DFT results

crystal	symmetry	case	method	result	experimental value
MoCoNiSi3	R3m	Fe substituting for Co, 25% Fe	DFT-PBEsol	unit cell dimension a 3.790 Å; lattice constant c 19.35 Å; mean dopant–neighbour distance over the 8 closest atoms 2.333 Å; volumetric strain based on volume per atom 0.166 %	-
CaGa2Sb2	R-3m	-	DFT (r2SCAN)	unit cell dimension a 4.305 Å; lattice constant c 26.15 Å	-
NbAs	I41md	-	DFT-PBE	unit cell dimension a 3.477 Å; lattice constant c 11.76 Å; ρ 7.843 g/cm^3; mean NN distance 2.633 Å; shortest interatomic distance d_min 2.633 Å	a = 3.449, c = 11.665 Å, density 7.93 g/cm³ (tetragonal)
HfMoC2	P-3m1	-	DFT-PBE	unit cell dimension a 3.155 Å; lattice constant c 5.544 Å	-
HfRuP	#157	S_P (next to 6 Hf and 3 Ru), 1/9 substitution	DFT (r2SCAN)	unit cell dimension a 6.371 Å; lattice constant c 3.792 Å; mean dopant–neighbour distance over the 9 closest atoms 2.616 Å; volumetric strain based on volume per atom -0.210 %	-
Hf2SSe2Te	#156	As_Te, 1/4 substitution	r²SCAN+D3(BJ)	unit cell dimension a 3.729 Å; lattice constant c 12.57 Å; mean dopant–neighbour distance over the 3 closest atoms 2.651 Å; volumetric strain based on volume per atom -1.669 %	-
Cd4Se3S	#215	-	DFT (r2SCAN)	unit cell dimension a 6.074 Å	-
NaH2AlCO5	Imma	P substituting for O (site 2 of 3), 1 in 20	DFT-PBEsol	unit cell dimension a 5.671 Å; b-axis lattice constant 6.911 Å; lattice constant c 10.28 Å; mean distance between the dopant and the closest atom 1.736 Å; volumetric strain based on volume per atom 3.627 %	-